Calculated properties

formula	space group	case	lab value	functional	remark	result
B2 TiRu	Pm-3m	(110) surface	-	r2SCAN+rVV10	-	work function 4.6 eV
Cu4TiS4	I-42m, no. 121	-	-	r2SCAN+rVV10	-	density 4.68 g/cm³; energy above competing phases -39 meV/atom; cohesive energy 4.47 eV/atom
MgScAlO4	R3m	(10-14) surface	-	DFT (r2SCAN)	-	surface energy 1.7 J/m2
WS2 doped to 10^20.4 cm⁻³ with tantalum and grown at 950 °C with the anion chemical potential a fraction 0.3 of the way from the anion-poor to the anion-rich limit	-	-	-	r2SCAN	in holes, at the solubility limit	log10 of the doping limit per cm³ 20.72
Rb2GeS3	C2/m	-	volume 30.40 Å³/atom (296 K, diffraction)	r2SCAN+rVV10	-	volume 32 Å³/atom
diamond (111) terminated with 2/3 H and 1/3 F under −1.5% strain	-	-	-	DFT-PBEsol	-	grafting energy 0.270 eV per site
germanium containing 10^20.3 gallium atoms per cm³ and grown at 700 °C	-	-	-	r2SCAN	an upper limit	log10 of the compensating charge per cm³ 12
TaTc	Pm-3m	(110) surface	-	r2SCAN+rVV10	-	work function 4.8 eV